Cd8Pb (I4/mmm) by HSE06 -> formation energy per atom 0.02 eV per atom
BiTe (P63/mmc) by LDA -> formation energy per atom 0.15 eV per atom; vs experiment: BiTe (P-3m1): formation enthalpy = -34 kJ/mol, or -0.1762 eV/atom (298 K, EMF of concentration cells)